Calculated properties

With r²SCANh, we obtain for chalcopyrite CaGeN2 a calculated least direct gap of 4.09 eV, a density of 4.47 g/cm³ and an energy above competing phases of 9 meV/atom.

With HSE06, we obtain for KGe (space group P-43n) a calculated least direct gap of 1.50 eV and a calculated band gap with spin-orbit coupling of 1.47 eV.

Calculations on MnW(PO4)2 (space group #11) with r²SCAN+U yield a calculated least direct gap of 2.07 eV.

With HSE06, we obtain for thortveitite-type Ca2As2O7 (space group C2/m) a calculated least direct gap of 5.71 eV.

With HSE06, we obtain for Mn3Si2Se6 (space group #163) a calculated least direct gap of 2.39 eV and a calculated band gap with spin-orbit coupling of 2.10 eV.

Calculations on Al4SbAs3 (space group #215) with HSE06 yield a calculated least direct gap of 1.36 eV.

When CoAl2O4 (Fd-3m) is measured, the band gap is 3.9 eV (powder, nanostructure, diffuse reflectance). Calculations on cobalt blue (CoAl2O4) with r²SCAN+U yield a calculated least direct gap of 4.11 eV.

With HSE06, we obtain for Ca4AsCl5 (space group C2/m) a calculated least direct gap of 2.63 eV.